Simulation summary

Q: What does SevenNet-0 (machine-learned potential) give for RbHTe [P2_1/m, no. 11]?
A: The heat of formation is -0.51 eV/atom.

Task: estimate the hybrid DFT (HSE06) result for Sr2Li2BiSbTe6 [P-1, no. 2] ((2+2) SL).
Answer: calculated E_g 1.53 eV

Task: estimate the HSE03 result for ZnCdS2 [P4/mmm] (3 + 3 superlattice).
Answer: calculated E_g 0.54 eV

Q: What does DFT (PBEsol) give for Sc6BC [P2/m] (1 + 1 superlattice)?
A: The average bond length from C to its 6 closest atoms is 2.247 Å and the average bond length from B to its 6 closest atoms is 2.373 Å.

Q: What does DFT (r2SCAN) give for ZrSnGe2O8 [Cmmm, no. 65] ((1+1) SL)?
A: The average electron effective mass is 0.33 mₑ.

Task: estimate the DFT (PBEsol) result for GdRuPd [Imma, no. 74].
Answer: cell volume per atom 17.8 A^3/atom

Q: What does AM05 give for W2IrRh [Pmma, no. 51] ((1+1) SL)?
A: The heat of formation is -0.25 eV/atom.

Task: estimate the BEEF-vdW result for Ba2SrMgSe2S2 [Pm, no. 6] ((1+1) SL).
Answer: directionally averaged hole effective mass (harmonic mean) 0.539 mₑ

Q: What does DFT-LDA give for rock-salt InAs [Fm-3m]?
A: The isotropic Poisson ratio (VRH) is 0.317, the longitudinal wave velocity of the polycrystalline aggregate is 4.078 km/s, the transverse sound velocity v_t of the polycrystalline aggregate is 2.112 km/s and the Debye characteristic temperature from elastic data is 249.4 K.
In the lab, InAs (F-43m) shows a Poisson's ratio of 0.3, a longitudinal speed of sound of 4.2 km/s and a transverse speed of sound of 2.35 km/s. In the lab, InAs (sphalerite, F-43m) shows a Debye temperature of 249 K.

Task: estimate the DFT (PBEsol) result for ZrAuGa [P6_3/mmc, no. 194].
Answer: heat of formation -0.64 eV/atom

Task: estimate the r²SCAN+D3(BJ) result for NbMoSe4 [R3m] (2 + 2 superlattice).
Answer: density 6.625 g/cm^3, ⟨d_NN⟩ 2.561 Å, lattice constant a 3.382 Å, lattice constant c 76.62 Å, average bond length from Mo to its 6 closest atoms 2.543 Å and average bond length from Nb to its 6 closest atoms 2.580 Å

Q: What does r²SCAN+D4 give for InAu2Bi [Amm2] (remark: doubtful: it includes the strain energy of another functional's geometry)?
A: The heat of formation is -0.11 eV/atom.

Task: estimate the DFT (r2SCAN) result for ordered Rb0.5K0.5NbO3 [Amm2, no. 38] ((1+1) SL).
Answer: average electron effective mass 0.58 mₑ

Q: What does DFT-LDA give for ZnHg2SSe2 [Cmc21] (remark: doubtful: it includes the strain energy of another functional's geometry)?
A: The heat of formation is -0.39 eV/atom.

Task: estimate the PBEsol+D3(BJ) result for CsGeClBr2 [P4mm, no. 99] (remark: doubtful: it includes the strain energy of another functional's geometry).
Answer: heat of formation -1.45 eV/atom

Task: estimate the HSE06+D3 result for a two-dimensional structure of Ca2In2S5.
Answer: lattice constant a 4.008 Å, ⟨d_NN⟩ 2.544 Å and separation of the outermost nuclei along the surface normal 13.15 Å

Task: estimate the r²SCAN+D3(BJ)-ATM+SOC result for Mo3Cd [Pm-3n, no. 223] (remark: doubtful: the average over energy may be far from the value at the Fermi level itself, and can even change the other way).
Answer: DOS near E_F (about ±0.4 eV) 0.603 states/eV per atom

Q: What does DFT (r2SCAN) give for a two-dimensional structure of CaMgSbI (remark: doubtful: it includes the strain energy of another functional's geometry)?
A: The heat of formation is -1.30 eV/atom.

Q: What does PET-OMat-S (machine-learned potential) give for CuAl [Pm-3m]?
A: The cell volume per atom is 13.2 A^3/atom.
As measured, CuAl (C2/m) has a volume of 14.03 Å³/atom (diffraction).

Task: estimate the PBEsol+D3(BJ) result for Ba2Zn [I4/mmm, no. 139] (remark: doubtful: it includes the strain energy of another functional's geometry).
Answer: heat of formation -0.05 eV/atom

Q: What does DFT-LDA give for β-MoGe2?
A: The cell volume per atom is 14.5 A^3/atom.
In the lab, MoGe2 (Pnma) shows a volume of 15.65 Å³/atom (diffraction).

Q: What does r²SCAN+rVV10 give for Hf2CrCd [P4/mmm, no. 123]?
A: The heat of formation is 0.07 eV/atom.

Task: estimate the r²SCAN+rVV10 result for a two-dimensional structure of Ni3GeTe2 (bilayer, 0° twist, Te atop Te).
Answer: DOS near E_F (about ±0.2 eV) 0.528 states/eV per atom and interlayer binding energy of the bilayer 0.308 J/m2

Task: estimate the PBEsol+DMFT result for Mn2B [I4/mcm].
Answer: calculated E_g 0.00 eV
In experiments on Mn2B (phase not stated), the band gap is 0 eV (a metal, no gap).